ordered Hg0.75Zn0.25Te [R3m], In incorporated on the Zn sublattice, 1 in 4 by r²SCAN => energy of substitution 0.53 eV
ordered Sc0.75In0.25N [Pmmn], Mn incorporated on the Sc sublattice (site 2 of 3), 1 in 12 by LDA (remark: doubtful: the moment doesn't fit the electron count, so bands are partly filled on this k-mesh) => total spin moment per cell 3.742 Bohr magnetons, maximum site-projected spin moment 3.714 Bohr magnetons
RhNi3Al4 [P4/mmm], (110) surface plane, 6.1 Å film by HSE06 (remark: doubtful: the k-mesh, or the interpolation on it, may be too coarse) => vacuum work function 4.86 eV
MgLaRh4 [F-43m], neutral Mg vacancy, 24-atom cell by HSEsol => N(E) within ~0.4 eV of EF 0.630 states/eV per atom
SrMg4Ge3 [P4/mmm] by optB86b-vdW => N(E) within ~0.4 eV of EF 0.191 states/eV per atom
LuPd4 [I4/m] by HSE06 => theoretical VBM–CBM gap 0.00 eV
Mn2Ga2S5 [P-3m1] by ωB97X (remark: not the ground state) => theoretical width of the largest electronic gap close to EF 5.759 eV, theoretical ε(lowest unoccupied) − ε(highest occupied) 5.759 eV, maximum site-projected spin moment 4.504 Bohr magnetons [lab value: band gap 1.58 eV (powder, diffuse reflectance)]
Sn3Ge7Si2 [Cm], Al incorporated on the Ge sublattice (site 3 of 7), 1 in 21 by r²SCAN => energy of substitution 0.18 eV
ordered Rb0.5Na0.5MgP [P4mm], Cs incorporated on the Rb sublattice, 1 in 8 by HSE06 => theoretical width of the largest electronic gap close to EF 1.913 eV, theoretical ε(lowest unoccupied) − ε(highest occupied) 1.913 eV
TiVRuSn [F-43m], (110) surface plane, 11.1 Å film by PBEsol => surface energy σ 2.02 J m⁻²
CsCl-type LiTl, (110) surface plane, 21.7 Å film by r2SCAN+SOC => theoretical VBM–CBM gap 0.00 eV
Mg6Pt2Ag [P-3m1] by PBEsol => V/N 17.4 Å3/atom
ordered SnHf0.25Zr0.75S3 [Pm] by PET-OMAD-S (machine-learned potential) => polycrystalline shear wave velocity 1.983 km s⁻¹, Debye temperature from elastic constants 230.0 K
AgGaP2Se6 [P-31c], isolated sheet, 1 layer by SCAN => ionisation energy 5.67 eV
HgI2Cl [P1], Se incorporated on the I sublattice (site 3 of 4), 1 in 16 by r2SCAN+D3(BJ) => total spin moment per cell 1 Bohr magnetons, maximum site-projected spin moment 0.424 Bohr magnetons
LaIrAl6 [P4/mmm], Ba incorporated on the La sublattice, 1 in 4 by r²SCAN => N(E) within ~0.4 eV of EF 0.316 states/eV per atom
ordered ZnS0.2Te0.8 [Cm], P incorporated on the Te sublattice (site 2 of 2), 1 in 12 by PBEsol (remark: doubtful) => energy of substitution 0.92 eV
IrRhZnSn [F-43m], (110) surface plane, 8.8 Å film by HSE06 (remark: doubtful: it includes the strain energy of another functional's geometry) => surface energy σ 1.36 J m⁻²
Ba2Ca2SbBiS [I4mm], (100) surface plane, 10.4 Å film by HSE06 => theoretical lowest direct bandgap 1.316 eV
Ba2AuCu [R3m], (11-20) surface plane, 4.5 Å film by HSE06 => theoretical VBM–CBM gap 0.00 eV
ZnTe [F-43m], Si substituting for Zn, 1 in 16 by r²SCAN => theoretical width of the largest electronic gap close to EF 0.884 eV, theoretical ε(lowest unoccupied) − ε(highest occupied) 0.884 eV [lab value: undoped ZnTe (zincblende, F-43m): band gap 2.28 eV (300 K)]
TiSn2S2Se4 [P-3m1], Cl incorporated on the Se sublattice (next to 3 Ti), 1 in 16 by rVV10 (remark: doubtful: the moment doesn't fit the electron count, so bands are partly filled on this k-mesh) => total spin moment per cell 0.777 Bohr magnetons, maximum site-projected spin moment 0.223 Bohr magnetons
HfW4O12 [I4/mmm], Mo incorporated on the W sublattice, 1 in 16 by SG4 => N(E) within ~0.4 eV of EF 0.288 states/eV per atom
UAu2 [P6/mmm], Ga substituting for Au, 1 in 24 by PBEsol (remark: not the ground state) => N(E) within ~0.4 eV of EF 1.697 states/eV per atom, spin polarization near the Fermi level 64.75 %, total spin moment per cell 26.59 Bohr magnetons, maximum site-projected spin moment 2.132 Bohr magnetons
MgAg2SiTeS3 [Cm] by HSE06 => electron effective mass 0.23 m0
In4BiTe2 [I41/amd], Cl substituting for Te, 1 in 8 by r2SCAN+D3(BJ)-ATM => energy of substitution -0.88 eV
ordered Sn0.8Ge0.2S0.8Se0.2 [Cm], Al incorporated on the Sn sublattice (site 1 of 4), 1 in 12 by PBEsol => theoretical ε(lowest unoccupied) − ε(highest occupied) 0.000 eV
HfTa5C6 [P4/mmm], Cl incorporated on the C sublattice (site 3 of 4), 1 in 24 by r²SCAN => N(E) within ~0.4 eV of EF 0.281 states/eV per atom
uranium borocarbide [Cmcm], neutral interstitial H, 24-atom cell, from the pure elements by r²SCAN => E_f 0.26 eV
Sc2Ag3 [I4/mmm], neutral Sc-on-Ag antisite defect (next to 6 Ag and 8 Sc), 25-atom cell by PBEsol => N(E) within ~0.4 eV of EF 0.833 states/eV per atom
TaNb2WS8 [P-6m2], neutral Ta vacancy, 48-atom cell, from the pure elements by r2SCAN+D3(BJ) => E_f 5.90 eV
HgAsP [R3m] by r²SCAN => theoretical VBM–CBM gap 0.92 eV